HSE06 gives monoclinic CsSbF₄ [C2] an average volume per atom of 23.2 Å³/atom. As measured, CsSbF4 (Pbam) has a volume of 20.03 Å³/atom (diffraction).